DFT results

ordered Ge0.5Si2.5N4 in Pm, Ga on the Si site (Ga_Si) (site 3 of 5), 1 in 10
functional: DFT-PBE
calculated widest gap near the Fermi level: 3.835 eV
calculated gap between filled and empty levels: 0.000 eV

InGaCdO4 in R3m, neutral vacant O site (Va_O) (next to 1 Cd and 3 In), 28-atom cell
functional: DFT-PBE
calculated widest gap near the Fermi level: 0.995 eV
calculated gap between filled and empty levels: 0.995 eV

Y2ScInN4 in R3m, neutral Sc-on-In antisite (Sc_In), under -3.6% of biaxial strain in the (0001) plane, 32-atom cell
functional: DFT-PBEsol
calculated widest gap near the Fermi level: 0.422 eV
calculated gap between filled and empty levels: 0.422 eV

zinc metastannate in P2/c
functional: B3LYP+D3(BJ)
calculated widest gap near the Fermi level: 1.051 eV
calculated gap between filled and empty levels: 1.051 eV
measured: ZnSnO3 (R-3): optical gap 3.7 eV (at an unstated temperature, by optical absorption)

spinel cadmium aluminate in Fd-3m, neutral vacant Al site (Va_Al), 28-atom cell
functional: r2SCANh
calculated widest gap near the Fermi level: 2.360 eV
calculated gap between filled and empty levels: 0.000 eV
net spin moment of the cell: 3 μB
largest spin moment on one atom: 0.412 μB

strontium titanate in P4/mmm, N on the O site (N_O) (site 2 of 2), under +1% of biaxial strain in the (001) plane, 16.7% N
functional: AM05
calculated widest gap near the Fermi level: 0.720 eV
calculated gap between filled and empty levels: 0.000 eV
measured: undoped SrTiO3 (cubic perovskite): band gap 3.3 eV (stated as direct at zone centre)

SnBiSbTe4, As substituting for Te (next to 3 Bi and 3 Sn) in a sheet, 1 in 16
functional: DFT-PBE
remark: doubtful: the moment doesn't fit the electron count, so bands are partly filled on this k-mesh
calculated widest gap near the Fermi level: 0.533 eV
calculated gap between filled and empty levels: 0.000 eV

SnSSe in P3m1, neutral vacant Se site (Va_Se) (site 1 of 4), 36-atom cell
functional: PBE+D3(BJ)
calculated widest gap near the Fermi level: 0.330 eV
calculated gap between filled and empty levels: 0.330 eV
measured: SnSSe (alloy, P-3m1): band gap 1.59 eV (nanostructure, diffuse reflectance)

boron nitride, free-standing 2D crystal
functional: DFT-HSE06
calculated widest gap near the Fermi level: 5.619 eV
calculated gap between filled and empty levels: 5.619 eV

ordered Si0.5Ge0.5C in P-4m2, B on the C site (B_C) (next to 4 Si), 1 in 16
functional: DFT-HSE06
calculated widest gap near the Fermi level: 1.444 eV
calculated gap between filled and empty levels: 0.000 eV
net spin moment of the cell: 0.998 μB
largest spin moment on one atom: 0.222 μB

ordered Ge1.5Si1.5N4 in C2
functional: HSE06@PBE
calculated widest gap near the Fermi level: 4.525 eV
calculated gap between filled and empty levels: 4.525 eV

CuAu-ordered GaAlN2 in P-4m2, P substituting for N, 1 in 16
functional: HSE06@PBE
calculated widest gap near the Fermi level: 2.852 eV
calculated gap between filled and empty levels: 2.852 eV

ordered In0.5Al1.5O3 in R-3, neutral In-on-Al antisite (In_Al) (site 2 of 2), 30-atom cell
functional: DFT-PBEsol
calculated widest gap near the Fermi level: 3.341 eV
calculated gap between filled and empty levels: 3.341 eV

selenium in P3_121, Cl substitutional (Cl_Se), under -2.25% of biaxial strain in the (0001) plane, 1 in 27
functional: DFT (LDA)
calculated widest gap near the Fermi level: 0.202 eV
calculated gap between filled and empty levels: 0.000 eV
measured: undoped Se (P3121): band gap 1.8 eV (298 K)

GaAlAsSb in R3m, neutral As-on-Ga antisite (As_Ga), under +0.8% of biaxial strain in the (0001) plane (on the ordered crystal's own axes), 28-atom cell
functional: PBE+D4
calculated widest gap near the Fermi level: 0.217 eV
calculated gap between filled and empty levels: 0.000 eV

ordered Ge0.4Si0.6 in C2/m, In on the Ge site (In_Ge) (next to 1 Ge and 3 Si), 1 in 12
functional: WC
calculated widest gap near the Fermi level: 0.277 eV
calculated gap between filled and empty levels: 0.000 eV

α-AgCuPO4, neutral Ag-on-P antisite (Ag_P), 28-atom cell
functional: DFT-r2SCAN
calculated widest gap near the Fermi level: 1.543 eV
calculated gap between filled and empty levels: 0.000 eV

wurtzite cadmium sulfide in P6_3mc
functional: DFT-PBE
calculated widest gap near the Fermi level: 1.244 eV
calculated gap between filled and empty levels: 1.244 eV
measured: band gap 2.4 eV (295 K)

HgZnSeTe in P2, neutral vacant Te site (Va_Te) (next to 1 Hg and 3 Zn), 24-atom cell
functional: DFT-PBEsol
calculated widest gap near the Fermi level: 0.294 eV
calculated gap between filled and empty levels: 0.294 eV

GaAlPAs in Pmm2
functional: DFT-r2SCAN
calculated widest gap near the Fermi level: 1.562 eV
calculated gap between filled and empty levels: 1.562 eV

AlInN2 in R3m
functional: PBE+D3(BJ)
calculated widest gap near the Fermi level: 0.855 eV
calculated gap between filled and empty levels: 0.855 eV
measured: Al0.5In0.5N (alloy, wurtzite, P63mc): optical gap 2.56 eV (film, sputtered on sapphire, degenerate n-type 10^20-10^21 cm-3, Burstein-Moss shifted)

GeSb2Se4 in R3m
functional: rev-vdW-DF2
calculated widest gap near the Fermi level: 0.248 eV
calculated gap between filled and empty levels: 0.248 eV

ScGa2AlO6 in Cm, neutral vacant Ga site (Va_Ga) (site 2 of 2), 30-atom cell
functional: DFT-PBE
calculated widest gap near the Fermi level: 2.582 eV
calculated gap between filled and empty levels: 0.285 eV

Na3BiO4 in P2/c, neutral vacant Na site (Va_Na) (site 3 of 3), 32-atom cell
functional: DFT-PBEsol
calculated widest gap near the Fermi level: 0.846 eV
calculated gap between filled and empty levels: 0.103 eV
measured: undoped Na3BiO4 (monoclinic, P2/c): band gap 2.61 eV (powder)

akimotoite (MgSiO3) in R-3, neutral H interstitial, 40-atom cell
functional: DFT-r2SCAN
calculated widest gap near the Fermi level: 6.045 eV
calculated gap between filled and empty levels: 0.000 eV
measured: undoped MgSiO3 (enstatite, Pbca): band gap 8.8 eV (300 K, normal-incidence specular reflectance)

cadmium telluride in P3m1
functional: PBE0
calculated widest gap near the Fermi level: 2.399 eV
calculated gap between filled and empty levels: 2.399 eV
measured: CdTe (F-43m): band gap 1.44 eV (298 K)

In2GaAl3N6 in P3m1, neutral H in an interstitial position (H_i), 36-atom cell
functional: DFT-r2SCAN
calculated widest gap near the Fermi level: 0.868 eV
calculated gap between filled and empty levels: 0.000 eV

InGa3Se2S2 in P3m1, Sb substituting for S (next to 3 Ga), 12.5% Sb
functional: PBE+D3
calculated widest gap near the Fermi level: 0.554 eV
calculated gap between filled and empty levels: 0.000 eV

β-Si3N4 in P63/m, neutral O interstitial, 28-atom cell
functional: HSE06@PBE
calculated widest gap near the Fermi level: 5.199 eV
calculated gap between filled and empty levels: 5.199 eV
measured: undoped Si3N4 (amorphous): band gap 5.0 eV (stoichiometric)

ordered AlAs0.5Sb0.5 in R3m, neutral As-on-Al antisite (As_Al) (next to 3 As and 1 Sb), 28-atom cell
functional: HSE06@PBE
calculated widest gap near the Fermi level: 1.209 eV
calculated gap between filled and empty levels: 1.209 eV

ordered Sc0.5In0.5N in R-3m, Ti on the In site (Ti_In), under +1.6% of biaxial strain in the (0001) plane ({111} on the underlying cubic axes), 1 in 7
functional: PBE0
calculated widest gap near the Fermi level: 2.271 eV
calculated gap between filled and empty levels: 0.000 eV

YSc2InN4 in P4mm, Zr on the Sc site (Zr_Sc) (site 1 of 2), 1 in 8
functional: RPBE
remark: doubtful
calculated widest gap near the Fermi level: 0.286 eV